DFT results

Compound  Space group  System  expt.  Method  Remark  Result
MnTiO4  Cmmm, no. 65  -  -  PET-OMat-S (machine-learned potential)  -  shear modulus (Hill average) 78.91 GPa; Young's modulus (Hill average) 209.2 GPa; Poisson's ratio (Hill average) 0.326; longitudinal speed of sound in a polycrystal 8.220 km/s; transverse speed of sound in a polycrystal 4.178 km/s; elastic Debye temperature 642.5 K
SnSi7  P-43m, no. 215  -  -  r2SCAN  -  volume 21.7 Å³/atom
CuAu2Zr6  C2/m, no. 12  +1.2% shear strain between [010] and [100]  -  SevenNet-0 (machine-learned potential)  -  energy relative to the unstrained cell 0.207 meV/atom; shear stress 0.263 GPa
3C-SiC  F-43m  +1% biaxial strain in the (111) plane  -  PET-OMat-S (machine-learned potential)  -  energy relative to the unstrained cell 3.606 meV/atom; mean in-plane stress, positive in tension 5.385 GPa
cubic caesium lead bromide  Pm-3m, no. 221  -0.8% uniaxial strain along [111]  -  GLLB-SC  -  computed band gap 2.93 eV
ScGe2NbO8  I-4, no. 82  -  -  PBEsol  doubtful  hole mass (harmonic mean over directions) 2.577 m_e
GaIn3TeSe3  P3m1, no. 156  at 2 GPa  -  PET-OMat-S+D3(BJ) (machine-learned potential)  without LO-TO splitting  highest zone-center phonon frequency 257 cm-1
LiAlO2  P41212  +1% biaxial strain in the (001) plane  -  r2SCAN  -  computed band gap 5.35 eV
CrAgSSe  R3m, no. 160  at 6 GPa  -  PBEsol  -  largest spin moment on one atom 2.747 μB
antiperovskite Sr3PbO  Pm-3m  -  -  WC  -  bulk modulus 47 GPa
Zn3MgO4  R3m, no. 160  +1% uniaxial strain along [1-100]  -  PBEsol  -  mean transverse strain -0.367 %
MnI2  C2/m  -  MnI2 (CdI2 type, P-3m1): density 5.01 g/cm³ (from X-ray lattice parameters, X-ray diffraction)  rVV10  -  density 5.096 g/cm³; mean distance to the nearest neighbour 2.910 Å; lattice constant a 7.194 Å; lattice constant b 4.134 Å; lattice constant c 7.186 Å; β of the conventional cell 109.7 °
NbSSe  -  sheet, -0.75% biaxial strain in its plane  -  r2SCAN  -  density of states within about 0.2 eV of the Fermi level 0.899 states/eV per atom; energy relative to the unstrained cell 1.810 meV/atom; mean in-plane stress, positive in tension -1.075 N/m
FeCsS2  Immm, no. 71  -1.5% biaxial strain in the (001) plane  FeCsS2 (Immm): a = 5.42, b = 7.13, c = 11.92 Å (diffraction, on the paper's own axes); unstrained FeCsS2 (Immm): density 3.64 g/cm³ (X-ray density, X-ray diffraction)  PBE  -  lattice constant a 5.247 Å; lattice constant b 7.111 Å; lattice constant c 12.63 Å; density 3.565 g/cm³; mean distance to the nearest neighbour 2.543 Å; shortest distance from Fe to its first shell of neighbours 2.201 Å
anti-CdCl2-type dicesium oxide  R-3m, no. 166  -1% biaxial strain in the (0001) plane  unstrained Cs2O (R-3m): density 4.68 g/cm³; unstrained Cs2O (anti-CdCl2 type, R-3m): a = 4.256, c = 18.99 Å (single crystal, single-crystal X-ray diffraction)  PBEsol  -  lattice constant a 4.084 Å; lattice constant c 20.89 Å; density 4.653 g/cm³; mean distance to the nearest neighbour 2.810 Å; shortest distance from O to its first shell of neighbours 2.810 Å; longest distance from O to its first shell of neighbours 2.810 Å
ZnCdSSe  P3m1, no. 156  -  -  SevenNet-l3i5 (machine-learned potential)  -  volume 24.8 Å³/atom
Sn2HfS5Se  -  sheet, -2.4% biaxial strain in its plane  -  WC  doubtful  electron affinity 5.47 eV
ZnAgIn2  Fm-3m, no. 225  on the lattice of Mg2AgZn  -  r2SCAN  -  density of states within about 0.2 eV of the Fermi level 0.411 states/eV per atom; mean Fermi velocity 13.62 10⁵ m/s; elastic constant C11 100.7 GPa; elastic constant C12 143.3 GPa; elastic constant C44 3.03 GPa
Hf3TiO8  P-4m2  -  -  LDA  -  computed smallest direct gap 2.338 eV
Sn3HfO8  P2/m, no. 10  -  -  PBE  -  density 7.250 g/cm³; mean distance to the nearest neighbour 2.092 Å; lattice constant a 4.846 Å; lattice constant b 3.233 Å; lattice constant c 9.688 Å; β of the conventional cell 90.21 °
HfSi5N8  R-3m, no. 166  -  -  GFN1-xTB (tight binding)  without LO-TO splitting  highest zone-center phonon frequency 759 cm-1
NiCoGe2  Pmc2_1, no. 26  -0.75% biaxial strain in the (100) plane  -  PBE  -  longest distance from Co to its first shell of neighbours 2.890 Å; strain normal to the (100) plane 1.144 %
InCu2ScO4  P-3m1, no. 164  -  -  PW91  -  mean electron effective mass 0.49 m_e
Bi5SbSe4Te5  Cm  +2.4% biaxial strain in the (001) plane, other dimensions held  -  SevenNet-l3i5+D3(BJ) (machine-learned potential)  -  energy relative to the unstrained cell 9.283 meV/atom; mean in-plane stress, positive in tension 1.902 GPa
BaSrTiNbO6  F-43m  -  -  PBEsol  -  formation energy -3.13 eV/atom
Sc3TeSe2  P-3m1, no. 164  -  -  PBE+D3(BJ)  -  volume 23.4 Å³/atom
AuInS  Cmme, no. 67  -  -  PBE+D3(BJ)  doubtful: it relaxed to a cell whose proportions differ from the given one's by over 8%  volume 28.6 Å³/atom
In3AlPAs3  R3m  -0.75% biaxial strain in the (0001) plane  -  PBE+D3(BJ)  -  mean electron effective mass 0.04 m_e
Ga6P5As  P3m1, no. 156  -  -  WC  -  volume 21.0 Å³/atom
Mn2ZnTe4  Fd-3m, no. 227  +1.6% biaxial strain in the (110) plane  -  PBE  -  density 5.900 g/cm³; mean distance to the nearest neighbour 2.713 Å; shortest distance from Mn to its first shell of neighbours 2.781 Å; longest distance from Mn to its first shell of neighbours 2.804 Å; strain normal to the (110) plane -1.449 %
CdMgTe2  P3m1, no. 156  -  -  HSE06@PBE  -  computed smallest direct gap 2.111 eV
β-quartz silicon(IV) oxide  -  +1.2% biaxial strain in the (10-10) plane  -  non-SCC DFTB (tight binding)  -  energy relative to the unstrained cell 2.507 meV/atom; mean in-plane stress, positive in tension 2.587 GPa